| Crystal | Symmetry | Case | Theory | Remark | Result | experiment |
|---|---|---|---|---|---|---|
| Sn₂Si₆C₅Ge₃ | P3m1, trigonal | - | GFN1-xTB (tight binding) | - | density of states N(E) averaged over approximately E_F ± 0.4 eV 0.134 states/eV per atom | - |
| HfSe2 | Pa-3 | - | rev-vdW-DF2 | - | bulk modulus K 90 GPa | - |
| SnCdSeTe | Pm, monoclinic | - | rVV10 | - | volume per atom 29.6 Å³ per atom | - |
| CuSnO₃ | R32, rhombohedral | - | SevenNet-l3i5 (machine-learned potential) | - | heat of formation -1.07 eV atom⁻¹ | - |
| SiC | P3m1, trigonal | at 4.5 GPa | EDIP (force field) | - | volume per atom 10.2 Å³ per atom | SiC (R3m) at ambient pressure: volume 10.36 Å³/atom (diffraction) |
| TiPtSe₄ | P3̄m1, trigonal | -1% biaxial strain in the (0001) plane | GFN1-xTB (tight binding) | doubtful: it relaxed to a cell whose proportions differ from the given one's by over 8% | density of states N(E) averaged over approximately E_F ± 0.2 eV 0.822 states/eV per atom; elastic strain energy 1.160 meV/atom; avg. in-plane stress (+ = tension) -1.096 GPa | - |
| hcp Li | P6₃/mmc, hexagonal | +5.4% shear strain between [11-20] and [1-100] | MEAM (force field) | - | elastic strain energy 0.842 meV/atom; shear stress 0.233 GPa | - |
| ordered Hf₀.₅Zr₀.₅I₄ | P2, monoclinic | - | PBE+D3(BJ) | - | lowest zone-centre optic mode frequency (negative when imaginary) 25.94 cm-1 | - |
| ordered AlSe₀.₇₅S₀.₂₅ | P3m1, trigonal | -1% uniaxial strain along [11-20] | PET-OMAD-S+D3(BJ) (machine-learned potential) | - | volume per atom 22.5 Å³ per atom | - |
| HfSnSi₂O₈ | I4̄m2, tetragonal | - | GGA-PBEsol | - | electron band mass 0.42 m_0 | - |
| Ga4Te3Se | P3m1 | - | HSE06@PBE | doubtful: the step to a band edge, which was taken from another method's bands, may not hold here | calculated minimum direct band gap 0.717 eV | - |
| NbW2O8 | Cmmm | - | GGA-PBE | - | density of states N(E) averaged over approximately E_F ± 0.4 eV 0.148 states/eV per atom | - |
| ordered SnS₀.₇₅Se₁.₂₅ | Cm, monoclinic | +1% biaxial strain in the (100) plane | PBE+D3(BJ) | - | elastic strain energy 1.811 meV/atom; avg. in-plane stress (+ = tension) 1.163 GPa | - |
| GaPSe4 | I-4 | -1.2% biaxial strain in the (001) plane | RPBE | - | calculated minimum direct band gap 1.959 eV | - |
| InGaScAlO₆ | Cm, monoclinic | at 7.5 GPa | GGA-PBEsol | - | calculated E_gap 2.81 eV | - |
| CaZn2As2 | P-3m1 | - | DFT-LDA | - | heat of formation -0.67 eV atom⁻¹ | - |
| Na5Sb5P6H2 | Cm | +1.5% shear strain between [100] and [010] | GGA-PBE | - | hole eff. mass (directional harmonic avg.) 0.727 m_0; elastic strain energy 0.187 meV/atom; shear stress 0.169 GPa | - |
| Li3Mn3SbO8 | C2/m | +1.2% biaxial strain in the (001) plane | GGA-PBEsol | - | cell length a 10.38 Å; b-axis lattice constant 6.217 Å; cell parameter along the c axis 6.060 Å; mass per unit volume 4.536 g cm⁻³; average nearest-neighbour interatomic distance 1.992 Å; minimum first-shell distance around O 1.942 Å | - |
| Ag₄S₃ | R3̄m, rhombohedral | - | GGA-PBEsol | - | density of states N(E) averaged over approximately E_F ± 0.2 eV 0.605 states/eV per atom | - |
| CsNaS | P4/nmm, tetragonal | - | r²SCAN | - | volume per atom 30.4 Å³ per atom | volume 30.43 Å³/atom (diffraction) |
| Pb2ZnS2Se | Cm | - | PET-OMat-S (machine-learned potential) | doubtful: the cell's symmetry or starting geometry may have kept it from a lower structure | lowest zone-centre optic mode frequency (negative when imaginary) 22.02 cm-1 | - |
| TaNbO₅ | P2/m, monoclinic | +1.5% shear strain between [001] and [010] | GGA-PBEsol | - | electron band mass 0.66 m_0 | - |
| HfSnSe4 | - | sheet, on the lattice of TiSnSe4 | GGA-PBEsol | - | work function Φ 5.60 eV | - |
| 4H-Ge | P6₃/mmc, hexagonal | - | r²SCAN | without LO-TO splitting | maximum zone-center phonon frequency (no LO-TO splitting) 301 cm-1 | Ge (diamond, Fd-3m): highest zone-centre phonon 300.7 cm⁻¹ (single crystal, 298 K, Raman scattering) |